GGA-PBE predicts that a neutral Zn-on-P antisite in ZnSnPAs (space group R3m) (28-atom cell, from the pure elements) has a formation energy of 0.8 eV. WC predicts that orthorhombic Ca2In(010) (space group Pnma) (film thickness 10.6 Å) has a work function of 2.2 eV. r2SCAN+rVV10 predicts that a (110) surface slab of MnNi2Si (~8 Å thick) has a work function of 4.7 eV. GGA-PBEsol gives a neutral N vacancy (V_{N}) in hexagonal ZrN (space group P63/mmc) (simulation box of 36 atoms) a mean outward shift of the defect site's first shell of neighbours of 0.044 Å and a largest shift of a host atom of 0.082 Å. revTPSS gives As substituting for S (next to 2 Mo and 1 Re) in MoReS2Te2 (space group Imm2) (1 in 8) a density of states within about 0.4 eV of the Fermi level of 0.451 states/eV per atom. r²SCAN predicts that In substituting for Si (site 3 of 3) in TiSiC2 (space group P3m1) (16.7% In) has a calculated gap between filled and empty levels of 0.000 eV. GGA-PBEsol predicts that orthorhombic HfW(100) (space group Cmmm) (film thickness 8.3 Å) has a density of states within about 0.2 eV of the Fermi level of 1.229 states/eV per atom. PBE+D4 predicts that a Br dopant on a Se site (Br_{Se}) (next to 3 Ga) in trigonal ordered In0.75Ga0.25Te0.5Se0.5 (space group P3m1) (site fraction 1/8) (remark: doubtful: it includes the strain energy of another functional's geometry) has a substitution energy of 0.2 eV. GGA-PBEsol gives the (11-20) surface of BaHfO2 (space group R3m) (5.5 Å film) a surface energy of 0.2 J/m². DFT-LDA predicts that Heusler MnNi2Sb(110) (space group Fm-3m) (film thickness 6.2 Å) has a mean distance to the nearest neighbour of 2.489 Å, a distance between the film's outermost nuclei of 4.599 Å and a shortest distance between two atoms of 2.444 Å. r²SCAN predicts that the (11-20) surface of In2Ga3As4Sb (space group R3m) (6.3 Å film) has a surface energy of 0.6 J/m². DFT-LDA predicts that a Cu dopant on a Mn site (Cu_{Mn}) in tetragonal Mn2AgAl (space group P4/mmm) (6.25% Cu-doped) (remark: not the ground state) has a lattice constant a of 2.692 Å, a lattice constant c of 7.289 Å, a mean distance from the doped site to its 12 nearest neighbours of 2.667 Å and a change in volume per atom of -0.082 %. DFT-LDA gives WCrSi4 (space group Cmmm) a formation energy of -0.4 eV per atom. HSE gives a nanosheet of HfZrTiSe6 an ionization potential of 5.9 eV. GGA-PBEsol gives a neutral Ba vacancy (V_{Ba}) in hexagonal Ba3Ac (space group P63/mmc) (simulation box of 24 atoms) a density of states within about 0.4 eV of the Fermi level of 1.723 states/eV per atom. PET-OMat-S (machine-learned potential) gives Cu3Au-type Ni3In a formation energy of 0.0 eV per atom. As measured, Ni3In (P63/mmc) has a formation enthalpy of -46.93 kJ/mol (298.15 K, experimental value quoted from Schmid). GGA-PBE gives a Cl dopant on an O site (Cl_{O}) (site 5 of 5) in monoclinic Y2GeSiO7 (space group Cm) (site fraction 1/21) (remark: doubtful) a substitution energy of 5.0 eV. PBEsol+SOC predicts that the (111) surface of Pd (space group Fm-3m) (4.5 Å film) has a density of states within about 0.2 eV of the Fermi level of 2.221 states/eV per atom. CHGNet 0.3.0+D3(BJ) (machine-learned potential) predicts that a sheet of BiSbTe3 (space group R3m) (3 layers) has a cleavage energy of 0.4 J/m². GGA-PBEsol predicts that the (010) surface of MnP-type PdSi (space group Pnma) (6.9 Å film) (remark: doubtful: it includes the strain energy of another functional's geometry) has a surface energy of 1.5 J/m². SevenNet-0 (machine-learned potential) predicts that trigonal MgZn2Te3(11-20) (space group P3m1) (film thickness 4.4 Å) has a surface energy of 0.2 J/m². HSE06@PBE gives trigonal ordered Mg0.25Cd0.25Zn0.5O (space group P3m1) a calculated widest gap near the Fermi level of 1.933 eV and a calculated gap between filled and empty levels of 1.933 eV. GGA-PBEsol gives orthorhombic TiSi(010) (space group Cmmm) (film thickness 6.2 Å) a density of states within about 0.2 eV of the Fermi level of 0.780 states/eV per atom. GGA-PBEsol gives Sb4SeS2Te3 (space group Cm) a mean distance from S to its nearest neighbour of 2.536 Å and a mean distance from Se to its nearest neighbour of 2.697 Å. MACE-MPA-0 (machine-learned potential) gives monoclinic FeMoSi2(001) (space group P21) (film thickness 9.4 Å) a surface energy of 2.4 J/m². GGA-PBEsol predicts that As substituting for Si in Hf2Zr2Si4Se3S (space group Cm) (1 in 16) (remark: doubtful: it includes the strain energy of another functional's geometry) has a substitution energy of 0.2 eV. GGA-PBEsol predicts that a neutral Sc vacancy (V_{Sc}) (site 2 of 2) in rhombohedral Y2Sc3N5 (space group R-3m) (simulation box of 30 atoms) has a mean outward shift of the defect site's first shell of neighbours of 0.175 Å and a largest shift of a host atom of 0.178 Å. DFT-LDA predicts that a nanosheet of VSnSe2S2 has a net magnetic moment of 0.0 μB per atom. LDA (VWN) gives tetradymite-type Bi2Se2Te a hole mass (harmonic mean over directions) of 0.135 m_e. r²SCAN gives monoclinic Ru2CuAl6(100) (space group C2/m) (film thickness 8.4 Å) a mean distance to the nearest neighbour of 2.552 Å, a distance between the film's outermost nuclei of 6.963 Å and a shortest distance between two atoms of 2.486 Å. PET-OMAD-S+D3(BJ) (machine-learned potential) gives Ge substituting for Ga in AgGaNBr (space group R3m) (1 in 7) a substitution energy of 0.9 eV. PET-MAD-S 1.6 (machine-learned potential) predicts that orthorhombic Ge3Si2C(100) (space group Imm2) (film thickness 9.1 Å) has a surface energy of 1.2 J/m².